When Pd6Bi2P (Fm-3m) is calculated with DFT-r2SCAN, the average volume per atom is 17.8 A^3/atom. When AgScP2O7 (P21/c) is calculated with DFT-r2SCAN, the average volume per atom is 12.8 A^3/atom. When Na4Si2S5 (P-1) is calculated with DFT-r2SCAN, the average volume per atom is 21.3 A^3/atom. We ran DFT-r2SCAN on TiRhPdGe (I-4m2) and found that its average volume per atom is 14.5 A^3/atom. When Sr2Zn2Bi3 (C2/m) is calculated with r²SCAN+rVV10, the average volume per atom is 30.3 A^3/atom. When C19H30I2N5Rh (P1) is calculated with r²SCAN+rVV10, the average volume per atom is 9.8 A^3/atom. When La5YBi6 (C2/m) is calculated with r²SCAN+rVV10, the average volume per atom is 35.5 A^3/atom. We ran DFT-r2SCAN on TiIrGe (Pnma) and found that its average volume per atom is 15.2 A^3/atom. When KLiTlI3 (P21/m) is calculated with r²SCAN+rVV10, the average volume per atom is 41.0 A^3/atom. When C11H15N3O7 (P-1) is calculated with r²SCAN+rVV10, the average volume per atom is 9.0 A^3/atom. We ran DFT-r2SCAN on Sc6Cu2Zn (Immm) and found that its average volume per atom is 20.2 A^3/atom. When Li4SnSe4 (Pnma) is calculated with DFT-r2SCAN, the average volume per atom is 23.0 A^3/atom. Measurements on it find a volume of 22.50 Å³/atom (173 K, diffraction). When niobium digermanide (NbGe2) (Fddd) is calculated with DFT-r2SCAN, the average volume per atom is 16.3 A^3/atom. When Rh3PtSn4 (Pm) is calculated with DFT-r2SCAN, the average volume per atom is 19.0 A^3/atom. When C14H34N4O4 (P-1) is calculated with r²SCAN+rVV10, the average volume per atom is 7.5 A^3/atom. When Rb2TlNp2O7 (P-1) is calculated with r²SCAN+U, the average volume per atom is 17.7 A^3/atom. When LiC4PN4F2 (Pbcm) is calculated with DFT-r2SCAN, the average volume per atom is 16.4 A^3/atom. We ran DFT-r2SCAN on Y2MgHfO6 (P21/c) and found that its average volume per atom is 12.1 A^3/atom. When Mn2PdCuSb2 (R3m) is calculated with DFT-r2SCAN, the average volume per atom is 19.4 A^3/atom. We ran r²SCAN+U on NaMgNiAtO6 (P312) and found that its average volume per atom is 14.1 A^3/atom. We ran DFT-r2SCAN on high-pressure spodumene (LiAlSi2O6) and found that its average volume per atom is 9.7 A^3/atom. Experiment gives LiAlSi2O6 (C2/c) a volume of 9.72 Å³/atom (diffraction). When Ba4SbI3 (P2/c) is calculated with r²SCAN+rVV10, the average volume per atom is 42.7 A^3/atom. When CoCr2Te4 (C2/m) is calculated with DFT-r2SCAN, the average volume per atom is 23.2 A^3/atom. When Zr4FeRh3 (P4/mmm) is calculated with DFT-r2SCAN, the average volume per atom is 17.4 A^3/atom.